DFT results

HSE06, on the structure from r2SCAN+rVV10 gives LuMoO4 (P-1, #2) a HSE06 electronic dielectric constant of 5.02.
r2SCAN+rVV10 predicts that thortveitite-type In2Ge2O7 (C2/m) has a calculated band gap Eg of 2.7 eV. Measurements on it find a band gap of 4.43 eV.
r2SCAN+rVV10 predicts that MgP2 (Pna21, #33) has a volume of 23 Å³ per atom.
DFT (r2SCAN) gives L12 MnZn3 a volume of 14 Å³ per atom. Experiment gives it a volume of 14.38 Å³/atom (diffraction).
phonons alone in r2SCAN, at 300 K predicts that Y2Zr2N3 (C2/m, #12) has a conduction-electron mean free path at 300 K calculated with r2SCAN plus any correction for spin-orbit interaction of 5.7 nm and a phonon contribution to the electrical resistivity at 300 K of 52.63 μΩ-cm.
DFT (r2SCAN) predicts that AgSbTe (Pnma, #62) (temperature: 300) has a four-phonon contribution to the total scattering rate of heat-carrying phonons at 300 K (BTE, r2SCAN) of 26.6 %, a phonon MFP at 50% of cumulative κL at 300 K from the Boltzmann transport equation with r2SCAN of 44.5 nm and a κL(isotopically pure)/κL(natural) − 1 (r2SCAN, 300 K) of 0.2 %.
DFT (r2SCAN) gives BiNiSe (P213) (remark: the magnetic order is undecided) a total magnetic moment per atom of 0.0 μB/atom.
r2SCAN+rVV10 predicts that the (112) Nb2CuSi2 surface (C2/m, #12) has a surface energy σ of 2.1 J m-2.
hybrid DFT (HSE06) gives LiCrBr4 (P2/m) a calculated minimum direct band gap of 2.66 eV and a calculated E_gap with SO coupling of 2.33 eV.
r2SCAN+rVV10 gives the (301) Dy2TeSe2 surface (Pnma, #62) a surface energy σ of 0.8 J m-2.
DFT (r2SCAN) gives kagome Fe3Sn2 (R-3m) a volume of 16 Å³ per atom.
r2SCAN+rVV10 with independent particles and HSE06's gap, where absorption reaches 1 per μm predicts that Ca3AlSb3 (Pnma, #62) (remark: 0.74 eV above the gap) has a photon energy at α = 1 × 10⁴ cm⁻¹ of 1.51 eV.
r2SCAN+rVV10 gives Tl2Sb3Te6 (R-3m, #166) a calculated band gap Eg of 0.0 eV.
Boltzmann equation in r2SCAN predicts that SrFe2OS2 (Pmmn, #59) (remark: without scattering by spins) has a lattice thermal conductivity anisotropy ratio κ_max/κ_min at 300 K (BTE, r2SCAN) of 1.45, a lattice thermal conductivity along the least conductive direction at 300 K (BTE, r2SCAN) of 3.79 W/(m·K) and an orientationally averaged κ_lat at 300 K from r2SCAN of 4.38 W/(m·K).
phonons alone in PBEsol, with the spins held in order, at 300 K gives GdIr (Cmcm, #63) an electronic mean free path ℓ (300 K, phonon scattering only) of 21.7 nm and a phonon contribution to the electrical resistivity at 300 K of 33.28 μΩ-cm.
DFT (r2SCAN) predicts that TaMo3 (Immm, #71) has a root-mean-square band velocity at EF of 8.48 10⁵ m/s, an intraband plasma frequency for a-axis polarisation of 7.19 eV, a b-axis plasma energy ħω_p of 7.33 eV and a plasma frequency along the c axis of 6.55 eV.
DFT (r2SCAN) gives Mg4Pt2Ag (R-3m, #166) a shear modulus of elasticity of 35 GPa and an elastic modulus of 93 GPa.
r2SCAN+rVV10 predicts that CaMg2N2 (calcium magnesium nitride) (P-3m1, #164) has a shear modulus of elasticity of 84 GPa and an elastic modulus of 202 GPa.
r2SCAN's bands with HSE06's correction to the gap (with spin-orbit coupling) gives MgBe2Te3 (Cmc21, #36) (temperature: 900, carriers: electrons, doping: 19) a calculated E_gap with SO coupling of 2.88 eV.
DFT (r2SCAN) predicts that the (01-12) CaTi(BO3)2 surface (R-3, #148) has a surface energy σ of 0.8 J m-2.
r2SCAN+rVV10 with the gap of HSE06, with independent particles gives Tl2MnCl4 (I4/mmm, #139) an extinction coefficient κ of the film at a wavelength of 365 nm of 0.00 and a thin-film refractive index (n) at λ = 365 nm of 2.10.
DFT (r2SCAN) predicts that the (110) Y3As2Te surface (I4/mmm, #139) has an electron work function of 3.1 eV.
DFT (r2SCAN) gives ordered Ga1.5Al0.5O3 (P-1, #2) a LTC in the direction of easiest heat flow at 300 K from the phonon Boltzmann equation at the r2SCAN level of 17.49 W/(m·K).
DFT (r2SCAN) predicts that Nb5Si4 (P41212, #92) has a total magnetic moment per atom of 0.0 μB/atom.